Simulation summary

| Compound | Symmetry | Case | Method | Magnetization M [μB/atom] | experiment |
|---|---|---|---|---|---|
| TiBiFe₂O₆ | R3 | - | GGA-PBEsol | 0.0 | - |
| triiron carbide (Fe₃C) | Pnma | -2.4% isotropic strain within the (001) plane | r²SCAN | 1.6 | unstrained Fe3C (cementite, Pnma): saturation moment per atom = 1.2 μB (291 K, average per Fe atom at 18 C) |
| Li₂NiVF₇ | Imma | - | r²SCAN | 0.0 | - |
| calcite-type vanadium(III) borate | - | antiferromagnetic order between adjacent (0001) planes | vdW-DF-C09 | 0.0 | VBO3 (R-3c): net moment = 0.362 μB/atom (from static magnetisation) |